We ran MACE-MPA-0+D3(BJ) (machine-learned potential) on InAlO3 (space group R3c) (on the lattice of InGaO3) and found that its lowest zone-center optical phonon frequency (negative if imaginary) is 133.0 cm⁻¹. We ran r2SCAN on rock-salt scandium monosulphide (space group Fm-3m) (+2% biaxial strain in the (001) plane) and found that its lowest zone-center optical phonon frequency (negative if imaginary) is 276.6 cm⁻¹. When W₅Mo₂ (space group Fmmm) is calculated with SevenNet-0 (machine-learned potential), the lowest zone-center optical phonon frequency (negative if imaginary) is 28.26 cm⁻¹. We ran CHGNet 0.3.0 (machine-learned potential) on NiAs-type niobium(II) sulfide (+1% biaxial strain in the (0001) plane) and found that its lowest zone-center optical phonon frequency (negative if imaginary) is -91.75 cm⁻¹. We ran SevenNet-l3i5+D3(BJ) (machine-learned potential) on Al₄TeSeS₂ (space group P3m1) (+1% biaxial strain in the (0001) plane) and found that its lowest zone-center optical phonon frequency (negative if imaginary) is 21.46 cm⁻¹. We ran r2SCAN on Al₃PAsSb (space group P3m1) (at 8 GPa) and found that its lowest zone-center optical phonon frequency (negative if imaginary) is 49.62 cm⁻¹. When SiGe (space group I-4m2) (-2.4% biaxial strain in the (001) plane) is calculated with Tersoff (force field), the lowest zone-center optical phonon frequency (negative if imaginary) is 146.8 cm⁻¹. When tin(IV) oxide (SnO₂) (space group P6₂22) is calculated with r2SCAN, the lowest zone-center optical phonon frequency (negative if imaginary) is -90.43 cm⁻¹, the average ε_∞ is 2.767, the n_∞ (orientational average) is 1.663 and the extraordinary minus ordinary refractive index is 0.017. In experiments on SnO2 (cassiterite, P42/mnm), the size of the birefringence is 0.096 (at 589 nm, mean value, natural mineral). In experiments on SnO2 (rutile, P42/mnm), the electronic permittivity is 4 and the refractive index is 2.006. We ran PET-OMat-S+D3(BJ) (machine-learned potential) on wurtzite zinc monosulfide (space group P6₃mc) and found that its lowest zone-center optical phonon frequency (negative if imaginary) is 69.42 cm⁻¹. We ran PBE on CaZn₃O₄ (space group Amm2) and found that its lowest zone-center optical phonon frequency (negative if imaginary) is 54.38 cm⁻¹. When alpha-sodium aluminum dioxide (+2.4% biaxial strain in the (0001) plane, other dimensions held) is calculated with PBE, the lowest zone-center optical phonon frequency (negative if imaginary) is 177.9 cm⁻¹, the average ε_∞ is 3.033, the n_∞ (orientational average) is 1.742 and the extraordinary minus ordinary refractive index is -0.081. Experiment gives unstrained NaAlO2 (Pna21) a refractive index of 1.566 (at 589 nm). We ran PBEsol on NaCl-type silver monochloride (-0.75% uniaxial strain along [110]) and found that its lowest zone-center optical phonon frequency (negative if imaginary) is 115.6 cm⁻¹, its average ε_∞ is 5.473 and its n_∞ (orientational average) is 2.339. Experiment gives unstrained AgCl (Fm-3m) a refractive index of 2.0105 (at 1500 nm, 297 K). Experiment gives unstrained AgCl (NaCl type, Fm-3m) an electronic permittivity of 4.01. When TiNb₂TaC₄ (space group P2/m) is calculated with r2SCAN, the lowest zone-center optical phonon frequency (negative if imaginary) is 119.7 cm⁻¹. When dipalladium silicide (Pd₂Si) (space group Fm-3m) (+1.5% biaxial strain in the (001) plane) is calculated with PBEsol, the lowest zone-center optical phonon frequency (negative if imaginary) is 179.8 cm⁻¹. When Y₂FeAlO₆ (space group Fm-3m) is calculated with PET-OMat-S (machine-learned potential), the lowest zone-center optical phonon frequency (negative if imaginary) is -303.4 cm⁻¹. When PtNi₄ (space group R-3m) is calculated with PET-OMat-S (machine-learned potential), the lowest zone-center optical phonon frequency (negative if imaginary) is 65.10 cm⁻¹. We ran LDA on CuPt-ordered In₀.₅Ga₀.₅Sb (-1% biaxial strain in the (0001) plane) and found that its lowest zone-center optical phonon frequency (negative if imaginary) is 34.69 cm⁻¹. We ran PET-MAD-S 1.6 (machine-learned potential) on TaPtSi₂ (space group Pmn2₁) and found that its lowest zone-center optical phonon frequency (negative if imaginary) is 81.96 cm⁻¹. When Sc₂GeSiO₇ (space group Cm) is calculated with SevenNet-0+D3(BJ) (machine-learned potential), the lowest zone-center optical phonon frequency (negative if imaginary) is 88.48 cm⁻¹. We ran MACE-MPA-0 (machine-learned potential) on NbWMo3 (space group Fmm2) and found that its lowest zone-center optical phonon frequency (negative if imaginary) is 77.75 cm⁻¹. We ran rigid-ion Morse (force field) on ZrTiO4 (space group Cmmm) (-1.5% uniaxial strain along [001]) and found that its lowest zone-center optical phonon frequency (negative if imaginary) is 178.1 cm⁻¹. When LaYAl2O6 (space group R32) is calculated with r2SCAN, the lowest zone-center optical phonon frequency (negative if imaginary) is -82.57 cm⁻¹, the average ε_∞ is 4.163, the n_∞ (orientational average) is 2.040 and the extraordinary minus ordinary refractive index is -0.033. We ran PBE on GeZr3O8 (space group I4/mmm) and found that its lowest zone-center optical phonon frequency (negative if imaginary) is -527.9 cm⁻¹. We ran SevenNet-l3i5 (machine-learned potential) on CdSnAl₄O₈ (space group F-43m) and found that its lowest zone-center optical phonon frequency (negative if imaginary) is 130.4 cm⁻¹. When ordered PbS₀.₅Se₀.₅ (space group Pmm2) is calculated with PBE, the lowest zone-center optical phonon frequency (negative if imaginary) is -36.05 cm⁻¹. We ran LDA on ordered Ge₀.₂₅Si₀.₇₅ (space group P-4m2) and found that its lowest zone-center optical phonon frequency (negative if imaginary) is 121.0 cm⁻¹. We ran PBEsol on tetragonal germanium(IV) oxide and found that its lowest zone-center optical phonon frequency (negative if imaginary) is 150.8 cm⁻¹. When Se (space group P3121) (at 1.5 GPa) is calculated with PBE+D3, the lowest zone-center optical phonon frequency (negative if imaginary) is 130.8 cm⁻¹. We ran PBEsol on AlBN₂ (space group Pmc2₁) (+3% uniaxial strain along [100]) and found that its lowest zone-center optical phonon frequency (negative if imaginary) is 246.5 cm⁻¹, its average ε_∞ is 4.847 and its n_∞ (orientational average) is 2.202. We ran PBEsol on 4H-SiC (space group P63mc) (-1% biaxial strain in the (11-20) plane) and found that its lowest zone-center optical phonon frequency (negative if imaginary) is 187.2 cm⁻¹ and its average ε_∞ is 7.169. As measured, unstrained SiC (4-layer polytype, P63mc) has an electronic permittivity of 6.78 (along c, fit to measured refractive indices). When Ga₂AlAs₃ (space group Imm2) is calculated with PET-OMat-S (machine-learned potential), the lowest zone-center optical phonon frequency (negative if imaginary) is 75.67 cm⁻¹. We ran PBEsol on WC-type CrC (space group P-6m2) and found that its lowest zone-center optical phonon frequency (negative if imaginary) is 578.5 cm⁻¹.